vanadium(V) oxide (space group P-1, #2) by rVV10 => shear modulus (Hill average) 28.07 GPa, Young's modulus (Hill average) 73.80 GPa, Poisson's ratio (Hill average) 0.315, longitudinal speed of sound in a polycrystal 5.630 km/s, transverse speed of sound in a polycrystal 2.928 km/s, elastic Debye temperature 413.0 K
palladium monogermanide (space group P6_3/mmc, #194) by mBEEF => volume 16.4 Å³ per atom [experiment: PdGe (Pnma): volume 15.75 Å³/atom (diffraction)]
C4H12F4O2Se2Sn2 (space group P-1, #2), +2.4% strain applied along the [100] axis by HSE06+D3 => longest distance from O to its first shell of neighbours 1.713 Å, mean transverse strain -0.823 %
HgTa2O6 (space group P4_2/mnm, #136), (001) biaxial strain, ε = +3% by TM => volume 13.3 Å³ per atom
La2BiTe (space group Cmme, #67) by HSE06 => energy of formation -1.59 eV per atom
Pb2Li2STeF2 (space group P4mm), on the lattice of Ba2Li2STeF2 by HSE06+BSE => median energy of the optical transitions 3.819 eV
Ta3Nb2CrC6 (space group P3m1, #156), -4.5% strain applied along the [1-100] axis by LDA => density of states within about 0.4 eV of the Fermi level 0.415 states/eV per atom, spin polarisation near the Fermi level 15.39 %, largest spin moment on one atom 1.362 μB
Au2ZnSiSeTe3 (space group P1, #1) by vdW-DF-cx (remark: doubtful: it includes the strain energy of another functional's geometry) => energy of formation 0.10 eV per atom
TaPd (space group P4/nmm, #129), -2% strain applied along the [100] axis by r2SCAN => volume 16.4 Å³ per atom
Bi3AlO (space group Pm-3m) by r2SCAN (remark: without LO-TO splitting) => top optical phonon 132 cm⁻¹
Fe4MnPd3 (space group P4/mmm, #123) by HSE06 => net moment 2.20 μB per atom
Sn2Hg6Se6TeS (space group Imm2, #44) by PET-OMat-S (machine-learned potential) => energy of formation -0.13 eV per atom
Hg2BeTe3 (space group P-3m1, #164) by HSE06 => energy of formation 0.02 eV per atom
stannite-type Cu2ZnSiTe4, (110) biaxial strain, ε = -3% by HSE06 => calculated smallest direct gap 0.932 eV [experiment: unstrained Cu2ZnSiTe4 (tetragonal, I-42m): band gap 1.47 eV]
BaZrN2 (space group P4/nmm, #129), +1.5% strain applied along the [001] axis by PBEsol => volume 17.9 Å³ per atom
Ga4B3P7 (space group R3, #146) by MACE-MPA-0 (machine-learned potential) (remark: without LO-TO splitting) => top optical phonon 498 cm⁻¹